DFT results

Formula	Space group	Case	Method	Remark	Result	experiment
monoclinic Li$_2$TaNbO$_6$	C2, no. 5	-	r²SCAN	-	distance from lithium to the closest atom in its first coordination shell 2.049 Å; longest Li–X distance (X = first-shell neighbor) 2.090 Å	-
rhombohedral Ni$_4$GeSi$_3$	R3, no. 146	+3% biaxial strain in the (0001) plane	MACE-MPA-0 (machine-learned potential)	-	mean atomic volume 12.0 A^3/atom	-
trigonal VSiC$_2$	P3m1, no. 156	-	r²SCAN	-	N(E) within ~0.4 eV of E$_F$ 0.448 states/eV per atom	-
Ba3SeTe2	P-6m2	P-6m2 order with 19% unlike pairs	GGA-PBEsol	-	mean atomic volume 39.7 A^3/atom	-
trigonal ScGe$_2$SbTe$_5$	P3m1, no. 156	+1.5% biaxial strain in the (0001) plane, other dimensions held	HSE03	-	calculated energy gap 0.59 eV	-
cubic CuZn	Pm-3m, no. 221	on the lattice of AuZn	r²SCAN	-	c$_{44}$ 38.17 GPa; Poisson's ratio (Voigt–Reuss–Hill average) 0.299	unstrained CuZn (Pm-3m): Poisson's ratio 0.356 (298 K, adiabatic, Hill average of single-crystal elastic constants, ultrasonic); unstrained CuZn (Pm-3m): C44 82.3 GPa (0 K, ultrasonic pulse-echo down to 4.2 K)
rhombohedral Zn$_2$AsI	R3m, no. 160	-1% biaxial strain in the (0001) plane	GGA-PBEsol	-	calculated energy gap 0.30 eV	-
cubic BaCaTi$_2$O$_6$	Fm-3m, no. 225	-	LAK	doubtful: it includes the strain energy of another functional's geometry	formation energy from the elements -3.41 eV per atom	-